Calculated properties

H4SnNI3 (R3, rhombohedral)
functional: r2SCAN+rVV10
V/N: 27 Å³/atom

Cs3ClBr2 (Immm, orthorhombic)
functional: DFT (PBEsol)
V/N: 45 Å³/atom

Mg2Cd3Se2Te3 (Imm2, orthorhombic)
functional: r2SCAN+D4
average high-frequency dielectric constant: 6.019
static refractive index n(0) averaged over directions: 2.453

strontium carbonate (R3m, rhombohedral)
functional: HSE06+BSE
Eb (lowest direct exciton): 2.417 eV
n(589 nm) with excitonic effects: 1.717
experiment: SrCO3 (Pnma): refractive index = 1.61 (at 589 nm)

TlSe-type InGaTe2, under biaxial strain of -1% in the (110) plane
functional: DFT (PBEsol)
V/N: 28 Å³/atom

LiLa2TaS4O2 (P1, triclinic)
functional: MACE-MPA-0 (machine-learned potential)
remark: without LO-TO splitting
top zone-centre optical mode: 632 cm-1

Hf3Si5C8 (P3m1, trigonal)
functional: DFT (PBEsol)
remark: doubtful
average high-frequency dielectric constant: 12.13
static refractive index n(0) averaged over directions: 3.483

In5AlN4As2 (P3m1, trigonal)
functional: MGGAC
density of states N(E) averaged over approximately EF ± 0.4 eV: 0.123 states/eV per atom

CdZn4S2Te3 (R3m, rhombohedral), under biaxial strain of -1.6% in the (10-10) plane
functional: DFT (r2SCAN)
V/N: 26 Å³/atom

Al4Si (I4/m)
functional: DFT (LDA)
V/N: 15 Å³/atom

B2 PdAl, [110], [001] shear strain component = +1.12%
functional: SCAN
density of states N(E) averaged over approximately EF ± 0.2 eV: 0.298 states/eV per atom
average Fermi velocity: 10.91 10⁵ m/s
strain energy per atom: 0.505 meV/atom
shear stress: 1.076 GPa

magnesium tin nitride (I-42d, tetragonal), under uniaxial strain of -1% in the [100] direction
functional: hybrid DFT (HSE06)
calculated E_gap: 2.2 eV
experiment: unstrained MgSnN2 (alloy, Fm-3m): band gap = 2.3 eV

HgZn3Se4 (P-43m, cubic), fixed HgZn3S4 cell
functional: DFT (r2SCAN)
calculated minimum direct energy gap: 1.578 eV

Ba4Ir2Pt2C3N (Fmmm, orthorhombic)
functional: DFT (PBEsol)
remark: without LO-TO splitting
top zone-centre optical mode: 881 cm-1

NaGaI4 (I-4)
functional: evGW0@r2SCAN
calculated E_gap: 5.6 eV

YAlF6 (Fm-3m, cubic), under biaxial strain of -1.5% in the (001) plane
functional: BLYP
remark: without LO-TO splitting
top zone-centre optical mode: 653 cm-1